Computed values

1. MnZnCl2 (C2/m), on the lattice of MnHgCl2: WC net magnetic moment 0.00 μB/atom
2. rhombohedral Ba<sub>2</sub>OsBiO<sub>6</sub> (R-3), [1-100] axis strained uniaxially by -1.5%: B3LYP (remark: not the ground state) net magnetic moment 0.30 μB/atom
3. rhombohedral CrAlF<sub>6</sub> (R-3): HSE12s net magnetic moment 0.38 μB/atom
4. tetragonal MnIr<sub>3</sub> (P4/mmm), +1.5% (110) biaxial strain: WC (remark: not the ground state) net magnetic moment 0.00 μB/atom
5. tetragonal Ca<sub>4</sub>CoCuAg<sub>2</sub>N<sub>2</sub> (I4/mmm), in the Sr<sub>4</sub>CoCuAg<sub>2</sub>N<sub>2</sub> lattice: r2SCAN+rVV10 net magnetic moment 0.13 μB/atom
6. trigonal CoAuCu (P3m1), +3% (11-20) biaxial strain, out-of-plane dimension fixed: HISS net magnetic moment 0.68 μB/atom
7. NiAs-type CrSe: LDA (remark: not the ground state) net magnetic moment 1.31 μB/atom
8. rhombohedral CaNi<sub>4</sub>O<sub>8</sub> (R-3m), +1% (0001) biaxial strain: optB86b-vdW+U net magnetic moment 0.15 μB/atom
9. tetragonal Lu<sub>2</sub>CrAuC (P4/mmm), under 4 GPa: AM05 net magnetic moment 0.45 μB/atom
10. FeIr7 (Fm-3m), at 15 GPa: r2SCAN (remark: not the ground state) net magnetic moment 0.55 μB/atom
11. tetragonal LaFeGe (I4<sub>1</sub>md): r2SCAN+rVV10 (remark: not the ground state) net magnetic moment 0.92 μB/atom
12. tetragonal CuNi<sub>2</sub>Co<sub>3</sub> (P4/mmm), in the PtNi<sub>2</sub>Co<sub>3</sub> lattice: WC net magnetic moment 1.10 μB/atom
13. cubic ScMnCuPt (F-43m): rMS-RPBEl net magnetic moment 1.09 μB/atom
14. hexagonal FeNiP (P-62m): LDA net magnetic moment 0.41 μB/atom
15. L10 FePt (P4/mmm), at 12 GPa: OFR2 net magnetic moment 1.61 μB/atom; vs measured: FePt (P4/mmm) at ambient pressure: net moment 1.7 μB/atom
16. MoCo (P4/mmm), on the lattice of MoIr: HSE06 net magnetic moment 0.96 μB/atom
17. cubic HfFe<sub>4</sub>Pd (F-43m), [110], [001] shear strain component = +2.25%: r2SCAN+rVV10 net magnetic moment 1.58 μB/atom
18. 1T-VS<sub>2</sub>, +2.4% [11-20] uniaxial strain, lateral dimensions fixed: rVV10 net magnetic moment 0.23 μB/atom
19. BaIrGeO6 (P312): PBEsol+SOC (remark: not the ground state) net magnetic moment 0.16 μB/atom
20. tetragonal HfMn<sub>3</sub>P<sub>2</sub> (I4mm), in the HfTi<sub>3</sub>P<sub>2</sub> lattice: PBEsol net magnetic moment 1.23 μB/atom
21. tetragonal NiPt<sub>5</sub>Fe<sub>2</sub> (I4/mmm), -2.4% (001) biaxial strain: HISS net magnetic moment 1.26 μB/atom
22. cubic NbFe<sub>4</sub>Au (F-43m): HISS net magnetic moment 1.66 μB/atom
23. tetragonal PdCo<sub>8</sub> (I4/mmm): PBEsol net magnetic moment 1.51 μB/atom
24. orthorhombic Fe<sub>3</sub>Se (Cmcm): HSE06 net magnetic moment 2.43 μB/atom
25. cubic TaZrMn<sub>4</sub> (F-43m): PBEsol net magnetic moment 0.46 μB/atom
26. tetragonal MoPd<sub>6</sub>Al (P4/mmm): rev-vdW-DF2 net magnetic moment 0.09 μB/atom
27. rhombohedral NiZrO<sub>3</sub> (R-3), +1% (10-10) biaxial strain: r2SCAN net magnetic moment 0.40 μB/atom
28. tetragonal MoCo<sub>2</sub>NiAl<sub>2</sub> (I4mm): optPBE-vdW net magnetic moment 0.10 μB/atom
29. L12 Fe3Ga (Pm-3m), -1% biaxial strain in the (001) plane: r2SCAN+SOC net magnetic moment 1.82 μB/atom
30. L12 MnPt<sub>3</sub>, +2% (111) biaxial strain: PBEsol net magnetic moment 1.06 μB/atom; vs measured: unstrained MnPt3 (Pm-3m): saturation moment per atom 1.01 μB
31. tetragonal Fe<sub>2</sub>IrZn (P4/mmm): WC net magnetic moment 1.47 μB/atom
32. MnTiNbAu (Cmm2): HSE06 net magnetic moment 0.73 μB/atom